Simulation summary

Within PBEsol, TaNb9 (P4/mmm) is found to have an atomic volume of 17.5 A^3/atom. CsBC₂F₈ (P2₁/m, #11) was studied in PBEsol, where its atomic volume equals 15.3 A^3/atom. When it is measured, the volume is 15.45 Å³/atom (diffraction). Mg₂InCuAl₃Ge₂ (Amm2, #38) was studied in HSE06, where its atomic volume equals 18.2 A^3/atom. Pb₅Se₃Te₂ (Immm, #71) was studied in r2SCAN, where its atomic volume equals 31.6 A^3/atom. Within r2SCAN, Sr₂Bi₂O₂Se₃ (C2/m, #12) is found to have an atomic volume of 24.8 A^3/atom. As measured, Sr2Bi2O2Se3 (P21/c) has a volume of 24.33 Å³/atom (295 K, diffraction). Zr₂Ta₃NbN₂ (P4mm, #99) was studied in r2SCAN, where its atomic volume equals 15.4 A^3/atom. Within PET-OMAD-S (machine-learned potential), HfPtGe (Pnma, #62) is found to have an atomic volume of 16.5 A^3/atom. Within r2SCAN, CaLa₂Cu₂O₆ (I4/mmm, #139) is found to have an atomic volume of 12.7 A^3/atom. Within HSE06+D3, Sb₂SSe₂ (R-3m, #166) is found to have an atomic volume of 26.1 A^3/atom. Within MACE-MPA-0 (machine-learned potential), CrRu₂ (Pnma, #62) is found to have an atomic volume of 13.3 A^3/atom. Within rVV10, YBiV2O8 (I-4m2) is found to have an atomic volume of 14.2 A^3/atom. La₄HF₃Cl₈ (Imm2, #44) was studied in HSE06+D3, where its atomic volume equals 24.2 A^3/atom. Within HSE06, Pd4Ag3 (Immm) is found to have an atomic volume of 16.0 A^3/atom. Within HSE12, Ta₆W₅Co (Immm, #71) is found to have an atomic volume of 16.4 A^3/atom. Within N12, AgCuIn2Te2S2 (Fmm2) is found to have an atomic volume of 26.7 A^3/atom. Within PET-OMat-S (machine-learned potential), Sr2CaYMg8Pt4 (Cm) is found to have an atomic volume of 23.7 A^3/atom.